First-principles data

rhombohedral BS; r²SCAN+rVV10; electron density-of-states effective mass 2.84 m_e; smallest principal value of the conduction-band effective mass tensor 0.35 m_e; largest principal value of the conduction-band effective mass tensor 1.07 m_e; energy separation to the next conduction band at the CBM 0.86 eV; m*_DOS,h 0.93 m_e; hole effective mass in the lightest direction 0.26 m_e; vs measured: hole mass = 0.93 m_e (in the basal plane, 295 K, micro-ARPES)
tetragonal Ta4NiGa (P4/mcc, tetragonal); r2SCAN; E_form -0.3 eV atom⁻¹